Simulation summary

## Ag2ScGe (P4/mmm)
GGA-PBEsol results
ρ_calc: 7.856 g cm⁻³
nearest-neighbor distance averaged over all atoms: 2.817 Å
lattice parameter a: 3.984 Å
lattice parameter c: 4.440 Å
Ag-site bond length averaged over the 12 nearest neighbours: 2.927 Å

## La2ZnSi (Pmc21)
r²SCAN results
ρ_calc: 5.782 g cm⁻³
nearest-neighbor distance averaged over all atoms: 2.873 Å
lattice parameter a: 4.191 Å
unit-cell edge length b: 5.997 Å
lattice parameter c: 8.484 Å
Zn-site bond length averaged over the 2 nearest neighbours: 2.562 Å

## magnesium tin selenide MgSn3Se4 (Cmmm)
r²SCAN results
ρ_calc: 5.606 g cm⁻³
nearest-neighbor distance averaged over all atoms: 2.899 Å
lattice parameter a: 8.379 Å
unit-cell edge length b: 11.81 Å
lattice parameter c: 4.169 Å
Mg-site bond length averaged over the 6 nearest neighbours: 2.845 Å

## La2VAsO8 (I-4m2)
r²SCAN results
ρ_calc: 4.872 g cm⁻³
nearest-neighbor distance averaged over all atoms: 1.834 Å
lattice parameter a: 7.431 Å
lattice parameter c: 6.563 Å
average distance from V to its 4 nearest neighbors: 1.716 Å
average distance from As to its 4 nearest neighbors: 1.700 Å

## γ′-TiCo3, +1.2% biaxial strain parallel to (110)
r²SCAN results
remark: doubtful
ρ_calc: 7.966 g cm⁻³
nearest-neighbor distance averaged over all atoms: 2.514 Å
shortest Co–neighbor distance in the first coordination shell: 2.514 Å
maximum distance from Co to its first-shell neighbors: 2.566 Å
ε_zz (z normal to the (110) plane): -0.841 %

## Pr2Zn2Al4SiGe (Amm2)
GGA-PBEsol results
ρ_calc: 5.578 g cm⁻³
nearest-neighbor distance averaged over all atoms: 2.581 Å
lattice parameter a: 5.829 Å
unit-cell edge length b: 5.873 Å
lattice parameter c: 10.80 Å
Pr-site bond length averaged over the 16 nearest neighbours: 3.283 Å

## sodium scandium copper chloride NaScCu2Cl6 (R-3)
HSE results
ρ_calc: 2.859 g cm⁻³
nearest-neighbor distance averaged over all atoms: 2.347 Å
lattice parameter a: 6.562 Å
lattice parameter c: 19.05 Å
average distance from Cu to its 6 nearest neighbors: 2.949 Å

## CGe2Pb4Si (I-42m)
r²SCAN results
ρ_calc: 7.592 g cm⁻³
nearest-neighbor distance averaged over all atoms: 2.491 Å
lattice parameter a: 6.063 Å
lattice parameter c: 12.07 Å
mean shortest distance from Si to any other atom: 2.746 Å
mean shortest distance from Pb to any other atom: 2.352 Å

## In3P2Bi (I-4m2)
r²SCAN results
ρ_calc: 5.770 g cm⁻³
nearest-neighbor distance averaged over all atoms: 2.640 Å
lattice parameter a: 4.365 Å
lattice parameter c: 18.59 Å
Bi-site bond length averaged over the 4 nearest neighbours: 2.845 Å

## copper magnesium oxide Cu2MgO4 (I41/amd)
r²SCAN results
ρ_calc: 4.547 g cm⁻³
nearest-neighbor distance averaged over all atoms: 1.845 Å
lattice parameter a: 5.409 Å
lattice parameter c: 10.76 Å
Mg-site bond length averaged over the 4 nearest neighbours: 1.977 Å

## CaNiAlSi2 (I-4m2)
r²SCAN results
ρ_calc: 3.683 g cm⁻³
nearest-neighbor distance averaged over all atoms: 2.540 Å
lattice parameter a: 3.979 Å
lattice parameter c: 10.36 Å
Ni-site bond length averaged over the 4 nearest neighbours: 2.429 Å

## intermetallic HfTiZnGa (I-4m2)
r²SCAN results
ρ_calc: 9.040 g cm⁻³
nearest-neighbor distance averaged over all atoms: 2.834 Å
lattice parameter a: 4.144 Å
lattice parameter c: 7.732 Å
Hf-site bond length averaged over the 12 nearest neighbours: 2.866 Å

## ScIrSi3 (I4mm)
GGA-PBEsol results
ρ_calc: 6.656 g cm⁻³
nearest-neighbor distance averaged over all atoms: 2.434 Å
lattice parameter a: 4.053 Å
lattice parameter c: 9.761 Å
Sc-site bond length averaged over the 17 nearest neighbours: 3.153 Å

## silver tin fluoride AgSnF3 (P1)
GGA-PBEsol results
ρ_calc: 6.071 g cm⁻³
nearest-neighbor distance averaged over all atoms: 2.178 Å
lattice parameter a: 3.462 Å
unit-cell edge length b: 4.697 Å
lattice parameter c: 5.217 Å
average distance from the F site to the atoms in its nearest-neighbour shell: 2.371 Å

## Sc2Ge2Se7 (C2/m)
r²SCAN results
ρ_calc: 4.372 g cm⁻³
nearest-neighbor distance averaged over all atoms: 2.417 Å
lattice parameter a: 8.939 Å
unit-cell edge length b: 11.05 Å
lattice parameter c: 6.211 Å
β (conventional cell): 102.7 deg

## cesium silver zinc telluride CsAgZnTe2 (I-4m2)
r²SCAN results
ρ_calc: 5.765 g cm⁻³
nearest-neighbor distance averaged over all atoms: 3.032 Å
lattice parameter a: 4.514 Å
lattice parameter c: 15.87 Å
Zn-site bond length averaged over the 8 nearest neighbours: 2.999 Å

## HfZr2N3 (P-6m2)
r²SCAN results
ρ_calc: 9.363 g cm⁻³
nearest-neighbor distance averaged over all atoms: 2.279 Å
lattice parameter a: 3.171 Å
lattice parameter c: 16.41 Å
Zr-site bond length averaged over the 6 nearest neighbours: 2.293 Å

## VNbC2 (I41/amd)
r²SCAN results
ρ_calc: 6.841 g cm⁻³
nearest-neighbor distance averaged over all atoms: 2.127 Å
lattice parameter a: 4.345 Å
lattice parameter c: 8.632 Å
V-site bond length averaged over the 6 nearest neighbours: 2.153 Å

## GeS2 (Pnnm)
r²SCAN results
ρ_calc: 3.405 g cm⁻³
nearest-neighbor distance averaged over all atoms: 2.292 Å
lattice parameter a: 5.110 Å
unit-cell edge length b: 6.576 Å
lattice parameter c: 3.969 Å
Ge-site bond length averaged over the 6 nearest neighbours: 2.738 Å
lab value: GeS2 (orthorhombic, Fdd2): density = 2.94 g/cm³ (287 K)

## MoNbCSn (P-3m1)
r²SCAN results
ρ_calc: 8.674 g cm⁻³
nearest-neighbor distance averaged over all atoms: 2.351 Å
lattice parameter a: 3.217 Å
lattice parameter c: 13.65 Å
Mo-site bond length averaged over the 3 nearest neighbours: 2.144 Å

## Ca2RuIrGaSi (Pmm2)
r²SCAN results
ρ_calc: 6.325 g cm⁻³
nearest-neighbor distance averaged over all atoms: 2.621 Å
average distance from Ir to its 4 nearest neighbors: 2.456 Å
average distance from Ru to its 4 nearest neighbors: 2.456 Å

## intermetallic CaIn2Ga2 (P-3m1)
r²SCAN results
ρ_calc: 5.360 g cm⁻³
nearest-neighbor distance averaged over all atoms: 2.797 Å
lattice parameter a: 4.617 Å
lattice parameter c: 6.866 Å
Ga-site bond length averaged over the 7 nearest neighbours: 2.944 Å

## Ag2HgSiS2Se2 (Fmm2)
HSE results
ρ_calc: 5.690 g cm⁻³
nearest-neighbor distance averaged over all atoms: 2.339 Å
lattice parameter a: 8.007 Å
unit-cell edge length b: 8.172 Å
lattice parameter c: 11.89 Å
Hg-site bond length averaged over the 4 nearest neighbours: 2.657 Å

## rutile molybdenum(IV) oxide (P42/mnm)
r²SCAN results
ρ_calc: 6.204 g cm⁻³
nearest-neighbor distance averaged over all atoms: 1.998 Å
lattice parameter a: 4.635 Å
lattice parameter c: 3.189 Å
Mo-site bond length averaged over the 6 nearest neighbours: 2.029 Å
lab value: a = 4.847, c = 2.814 Å (diffraction); MoO2 (P21/c): density = 6.47 g/cm³ (given as specific gravity)

## Zr6BSi2 (P-62m)
r²SCAN results
ρ_calc: 6.053 g cm⁻³
nearest-neighbor distance averaged over all atoms: 2.711 Å
lattice parameter a: 7.339 Å
lattice parameter c: 3.614 Å
average distance from the Zr site to the atoms in its nearest-neighbour shell: 2.961 Å

## intermetallic Y3CuZn2 (P4/mmm)
r²SCAN results
ρ_calc: 5.797 g cm⁻³
nearest-neighbor distance averaged over all atoms: 3.041 Å
lattice parameter a: 3.518 Å
lattice parameter c: 10.67 Å
Cu-site bond length averaged over the 8 nearest neighbours: 3.021 Å

## Li2TlAsBr6 (R-3)
HSE results
ρ_calc: 4.063 g cm⁻³
nearest-neighbor distance averaged over all atoms: 2.734 Å
lattice parameter a: 6.778 Å
lattice parameter c: 23.81 Å
As-site bond length averaged over the 6 nearest neighbours: 2.651 Å

## NbTeSe4 (C2/c)
r²SCAN+D3(BJ) results
ρ_calc: 5.908 g cm⁻³
nearest-neighbor distance averaged over all atoms: 2.619 Å
lattice parameter a: 12.11 Å
unit-cell edge length b: 7.764 Å
lattice parameter c: 6.415 Å
β (conventional cell): 91.43 deg

## cadmium metaarsenate (CdAs2O6) (P-31m)
r²SCAN results
ρ_calc: 5.937 g cm⁻³
nearest-neighbor distance averaged over all atoms: 1.890 Å
lattice parameter a: 4.853 Å
lattice parameter c: 4.913 Å
Cd-site bond length averaged over the 6 nearest neighbours: 2.320 Å
lab value: a = 4.83, c = 4.87 Å (PbSb2O6 type)

## Na2SiP2 (Ibam)
r²SCAN results
ρ_calc: 2.077 g cm⁻³
nearest-neighbor distance averaged over all atoms: 2.510 Å
lattice parameter a: 6.357 Å
unit-cell edge length b: 11.43 Å
lattice parameter c: 5.986 Å
Na-site bond length averaged over the 10 nearest neighbours: 3.210 Å

## intermetallic Nb3Mo (Cmcm)
r²SCAN results
ρ_calc: 8.990 g cm⁻³
nearest-neighbor distance averaged over all atoms: 2.779 Å
lattice parameter a: 6.525 Å
unit-cell edge length b: 9.052 Å
lattice parameter c: 4.686 Å
average distance from the Nb site to the atoms in its nearest-neighbour shell: 2.911 Å

## potassium gold cobalt oxide K2AuCoO4 (Pm)
GGA-PBEsol results
ρ_calc: 4.494 g cm⁻³
nearest-neighbor distance averaged over all atoms: 2.050 Å
lattice parameter a: 4.422 Å
unit-cell edge length b: 5.732 Å
lattice parameter c: 6.210 Å
β (conventional cell): 110.8 deg